Simulation summary

According to LDA, the neutral Ga vacancy in V5Ga2Si in Fmmm, No. 69 (cell size N_atoms = 32) has a near-Fermi-level density of states (DOS, window half-width ≈ 0.4 eV) of 0.724 states/eV per atom.
According to HISS, Ta5Nb in R-3m has an atomic volume of 18 Å³/atom.
According to rev-vdW-DF2, a (010)-oriented PbCdSn2Te4 surface in C2/m, No. 12 (d_slab = 11.1 Å) (remark: doubtful: it includes the strain energy of another functional's geometry) has a surface energy of 0.4 J/m^2.
At the r2SCAN level, TaNbW4 in P-1, No. 2 shows a near-Fermi-level density of states (DOS, window half-width ≈ 0.4 eV) of 0.454 states/eV per atom, a Hill-averaged shear modulus GH of 124.4 GPa, a Hill Young's modulus EH of 323.9 GPa, an alloy formation enthalpy from the Cmcm parent compounds TaW2 and NbW2 of 0.354 meV atom⁻¹, a ν (Hill average) of 0.302 and an isotropic aggregate VP of 5.092 km/s.
At the r2SCAN level, a Nb atom occupying a Ti lattice site in Ti2WAl in Fm-3m, No. 225 (1-in-16 replacement) shows a near-Fermi-level density of states (DOS, window half-width ≈ 0.4 eV) of 0.605 states/eV per atom.
At the HSE12s+SOC level, a (001)-oriented ullmannite-type IrBiSe surface (d_slab = 6.3 Å) shows a VBM depth below vacuum of 4.8 eV.
According to DD-PBE0, a Se atom occupying a S lattice site (site 1 of 2) in SrCa5S6 in C2/m, No. 12 (1-in-18 replacement) has a calculated widest DOS gap near the Fermi level EF of 3.922 eV and a calculated energy gap between occupied and unoccupied states of 3.922 eV.
At the PET-MAD-S 1.6 (machine-learned potential) level, a (101)-oriented BaScAs surface in P4/nmm, No. 129 (d_slab = 7.9 Å) shows a surface energy of 0.8 J/m^2.
According to r2SCAN, an I atom occupying a Te lattice site (next to 2 Cd and 2 Mg) in Mg3CdTe4 in P-4m2, No. 115 (1-in-16 replacement) has an a-axis lattice constant of 4.621 Å, a unit-cell parameter c of 13.04 Å, an average of the 4 shortest interatomic distances from the doping site of 3.020 Å and a relative change in volume per atom of 1.915 %.
At the LDA level, neutral In on the Al site in InGa2Al2N5 in Imm2, No. 44 (30-atom simulation cell, with respect to the elemental phases) (remark: doubtful: it includes the strain energy of another functional's geometry) shows a formation enthalpy of 3.4 eV.
At the PBEsol level, the neutral As vacancy (site 2 of 4) in In4GaAs4Sb in Imm2, No. 44 (cell size N_atoms = 30) (remark: doubtful) shows a cell spin magnetic moment of 0.163 μB and a largest on-site spin moment of 0.015 μB.
At the HSE06 level, a Pb atom occupying an In lattice site in CrPt6In in P4/mmm, No. 123 (1-in-4 replacement) shows a near-Fermi-level density of states (DOS, window half-width ≈ 0.4 eV) of 0.552 states/eV per atom, a spin polarization ratio near the Fermi energy of 38.87 %, a cell spin magnetic moment of 7.981 μB and a largest on-site spin moment of 3.223 μB.
At the rev-vdW-DF2 level, W2TiMoTe8 in Pmm2, No. 25 shows a near-Fermi-level density of states (DOS, window half-width ≈ 0.4 eV) of 0.449 states/eV per atom.
According to BEEF-vdW, the (010) surface of MnFe2Ni3 in Amm2 (5.2 Å film) has a WF of 4.7 eV.
As measured, undoped InGaZnO4 (R-3m) has a band gap of 3.27 eV (powder, optical gap). At the PBEsol+U level, an Ir atom occupying a Ga lattice site in indium gallium zinc oxide in R3m, No. 160 (1-in-4 replacement) shows a calculated widest DOS gap near the Fermi level EF of 0.898 eV and a calculated energy gap between occupied and unoccupied states of 0.000 eV.
According to PBEsol, the neutral Rh vacancy (site 2 of 2) in BaRh2Si9 in P-1, No. 2 (48-atom simulation cell, with respect to the elemental phases) has a formation enthalpy of 4.5 eV.
At the GAM level, a neutral Tl vacancy (site 2 of 3) in Pd13Tl9 in P-3m1 (44-atom cell) shows a near-Fermi-level density of states (DOS, window half-width ≈ 0.4 eV) of 0.404 states/eV per atom.
At the SG4 level, Rh2NiGa3 in P4/mmm, No. 123 shows a near-Fermi-level density of states (DOS, window half-width ≈ 0.2 eV) of 0.507 states/eV per atom.
According to PBEsol, the (100) surface of SnGe3 in P2/m (20.5 Å film, hydrogen-capped) (remark: doubtful: a label or description may not fit the structure that was computed) has a WF of 4.4 eV.
At the HISS level, copper sesquioxide in Fdd2, No. 43 shows a calculated bandgap energy of 2.3 eV.
According to r2SCAN, Sn substituting for Ge in Cu2ZnGeTe4 in I-42m (1 in 4) has a substitution energy of -0.3 eV.
According to HSE06, a (101)-oriented Zr2Ni2Ag surface in P4/mbm, No. 127 (d_slab = 8.9 Å) has a WF of 3.4 eV.
According to HSE06, MgHg3STe3 in Amm2 has a calculated bandgap energy of 0.4 eV.
At the PBEsol level, a Mn atom occupying a Ti lattice site in K2TiSnO6 in P4mm, No. 99 (1-in-4 replacement) (remark: doubtful: the cell isn't fully relaxed) shows a near-Fermi-level density of states (DOS, window half-width ≈ 0.4 eV) of 0.614 states/eV per atom, a spin polarization ratio near the Fermi energy of -21.80 %, a cell spin magnetic moment of 1.39 μB and a largest on-site spin moment of 0.195 μB.
At the optPBE-vdW level, the (10-10) surface of RbNiBr3 in P63/mmc (6.3 Å film) (remark: not the ground state) shows a largest on-site spin moment of 1.379 μB.
At the r2SCAN level, a (110)-oriented Cs2NaTiCl6 surface in Fm-3m, No. 225 (d_slab = 10.9 Å) shows an average nearest-neighbor distance ⟨dNN⟩ of 2.682 Å, a film thickness (nucleus to nucleus) of 10.74 Å and a shortest nearest-neighbor distance of 2.337 Å.
According to SevenNet-0 (machine-learned potential), La3Ni4Si2 in C2/m, No. 12 (remark: without LO-TO splitting) has a highest-frequency Γ mode without LO–TO splitting of 323 cm⁻¹.
At the rev-vdW-DF2 level, a (001)-oriented α-Sr2VO4 surface in I4/mmm, No. 139 (d_slab = 18.9 Å) (remark: doubtful: differences from other cells or methods may come from unequal k-meshes, smearings or other settings) shows a net magnetization of 0.1 Bohr magnetons per atom.
At the r2SCAN level, Sr3La3ScSe8 in R-3m, No. 166 shows a near-Fermi-level density of states (DOS, window half-width ≈ 0.4 eV) of 0.388 states/eV per atom.
At the vdW-DF-cx level, neutral Nb on the Te site in Nb3Te2 in I4/mmm, No. 139 (in the tellurium-rich limit, using a cell of 25 atoms) (remark: doubtful: it includes the strain energy of another functional's geometry) shows a formation enthalpy of 3.1 eV.
At the PBEsol+DMFT level, Cd3MnS2Se2 in C2/m shows a largest long-lived d-shell local moment in the paramagnetic state of 4.476 μB and a largest instantaneous d-shell magnetic moment of 4.521 μB.
According to r2SCAN+rVV10, Mg2SbAsSe6 in R3, No. 146 has a strong optical absorption onset E_onset at 10 μm⁻¹ of 1.996 eV, a R(589 nm) of 32.89 %, a real part of the complex refractive index at 589 nm of 3.570, an extinction coefficient k at 589 nm of 0.627, a real part of the complex refractive index at 193 nm of 2.299 and an extinction coefficient k at 193 nm of 1.881.